Simulation summary

Within MACE-MPA-0 (machine-learned potential), K2CdTiO4 (space group I-4) (remark: doubtful: it relaxed to a cell whose proportions differ from the given one's by over 8%) is found to have a shear modulus (Hill average) of 12.39 GPa, a Young's modulus (Hill average) of 33.69 GPa, an elastic constant C11 of 87.79 GPa, an elastic constant C12 of 30.00 GPa, an elastic constant C13 of 42.14 GPa and an elastic constant C33 of 35.44 GPa. rhombohedral BiLiS2 (space group R-3m) (ε_biax = +0.75% in the (0001) plane) was studied in r2SCAN, where its energy relative to the unstrained cell equals 0.769 meV/atom and its mean in-plane stress, positive in tension equals 0.825 GPa. Experimentally, unstrained VTe2 (C2/m) has a volume of 24.47 Å³/atom (diffraction). Within rVV10, hexagonal VTe2 (space group P-6m2) (ε_biax = +2% in the (0001) plane) is found to have a volume of 28.0 Å³/atom. Within PBEsol, orthorhombic Sc2S2Se (space group Immm) is found to have a volume of 22.0 Å³/atom. Within SCAN, SnS2 (space group Pnnm) is found to have a volume of 26.1 Å³/atom. tetragonal HfBa2Se4 (space group I4/mmm) (ε_biax = +0.5% in the (001) plane) was studied in PET-OMAD-S+D3(BJ) (machine-learned potential), where its volume equals 29.4 Å³/atom. Within HSE06, monoclinic GaAl3Fe2 (space group C2) (ε_biax = -0.5% in the (001) plane) is found to have a theoretical smallest direct gap of 1.144 eV, an energy relative to the unstrained cell of 0.675 meV/atom and a mean in-plane stress, positive in tension of -1.756 GPa. Within MACE-MPA-0+D3(BJ) (machine-learned potential), monoclinic RhNaCs2I4Br2 (space group C2/m) is found to have a volume of 37.9 Å³/atom. Within HSE06, tetragonal Fe2YGeSi (space group I4mm) (ε_biax = +1.5% in the (001) plane) (remark: doubtful: it relaxed to a cell whose proportions differ from the given one's by over 8%; without LO-TO splitting) is found to have a highest zone-center phonon of 371 cm-1. Within PET-MAD-S 1.6 (machine-learned potential), tetragonal Ru5NbSi4 (space group P4/mmm) is found to have an elastic constant C44 of 83.69 GPa, a Poisson's ratio (Hill average) of 0.304, a longitudinal speed of sound in a polycrystal of 6.275 km/s, a transverse speed of sound in a polycrystal of 3.327 km/s and an elastic Debye temperature of 470.3 K. Within SCAN, orthorhombic PtRhIrTi (space group Pmmm) is found to have a density of states within about 0.2 eV of the Fermi level of 0.382 states/eV per atom and a mean Fermi velocity of 5.843 10⁵ m/s. Within r2SCAN, K2HfF4Br2 (space group C2/m) is found to have a static dielectric constant of 5.2. Within HISS, cubic Cu4RhSc (space group F-43m) (in the TiRhCu4 lattice) is found to have a theoretical band gap of 0.00 eV. rhombohedral Hf2Si3Ge5 (space group R3m) was studied in PET-OMat-S (machine-learned potential) (remark: without LO-TO splitting), where its highest zone-center phonon equals 361 cm-1. Within PBEsol, tetragonal CdPb2S2Se (space group I4/mmm) is found to have a volume of 24.6 Å³/atom. Within HSE06, monoclinic CdSnGeZnO4 (space group Pm) (remark: doubtful: the cell and its end members may not have kept one structure) is found to have an energy of mixing from CdSn2ZnO4 and CdGe2ZnO4 in the Pm structure of 37.87 meV/atom. trigonal WTa2TiN4 (space group P3m1) was studied in HSE06, where its formation energy equals -1.12 eV/atom. hexagonal CdCsP (space group P6_3/mmc) was studied in vdW-DF (remark: doubtful: the gap is so narrow that the bands may be crossed or inverted), where its theoretical band gap equals 0.12 eV. tetragonal PbAuNi2 (space group P4/mmm) was studied in r2SCAN, where its density equals 14.16 g/cm³, its mean distance to the nearest neighbour equals 2.717 Å, its lattice constant a equals 4.250 Å, its lattice constant c equals 3.387 Å and its mean distance from the Pb site to its 12 nearest neighbours equals 2.813 Å. tetragonal Tl2CuPS2 (space group I-4m2) (in the CuIn2PS2 lattice) was studied in HSE06, where its theoretical band gap equals 0.00 eV. Within HISS+SOC, hexagonal Cd3AgLa2 (space group P-6m2) is found to have a volume of 26.5 Å³/atom. tetragonal Mg2NaCsP2 (space group P4mm) was studied in BEEF-vdW, where its volume equals 27.7 Å³/atom. Measurements on unstrained WSe2 (2H, P63/mmc) find a smallest direct gap of 1.71 eV (77 K, A exciton transition energy, exciton binding not added). 2H-WSe2 (space group P63/mmc) (+1.5% biaxial strain in the (0001) plane) was studied in HSE06, where its theoretical smallest direct gap equals 1.738 eV. triclinic LiNa2H3I2ClBr3 (space group P1) was studied in PBEsol, where its formation energy equals -0.93 eV/atom. SeS (space group P1) (+3% biaxial strain in the (010) plane, other dimensions held) was studied in rVV10 (remark: doubtful: it relaxed to a cell whose proportions differ from the given one's by over 8%), where its energy relative to the unstrained cell equals 10.91 meV/atom and its mean in-plane stress, positive in tension equals 2.162 GPa. Experiment gives unstrained LuPO4 (I41/amd) a volume of 11.40 Å³/atom (diffraction). zircon-type LuPO4 (space group I4_1/amd) (-1.5% [001] uniaxial strain) was studied in r2SCAN+D4, where its volume equals 11.3 Å³/atom. ScCuZnAl (space group F-43m) was studied in PET-OMAD-S (machine-learned potential) (remark: without LO-TO splitting), where its highest zone-center phonon equals 266 cm-1. Within r2SCAN, rhombohedral Sn4S7Se (space group R3m) (at a pressure of 3 GPa) is found to have a volume of 22.7 Å³/atom. Within PBEsol, orthorhombic Mo6B3C (space group Amm2) is found to have a density of states within about 0.2 eV of the Fermi level of 0.495 states/eV per atom. tetragonal CrTa3 (space group P4/mmm) (ε_biax = +1% in the (100) plane) was studied in r2SCAN, where its volume equals 16.5 Å³/atom. Within AM05, monoclinic Mn6SSe2Te3 (space group Pm) (in the Mg6SSe2Te3 lattice) is found to have a density of states within about 0.4 eV of the Fermi level of 0.544 states/eV per atom, a spin polarisation near the Fermi level of -76.37 % and a largest spin moment on one atom of 4.384 μB. hexagonal SnLiN (space group P6_3mc) (in the LiGeN lattice) was studied in r2SCANh, where its theoretical smallest direct gap equals 1.816 eV.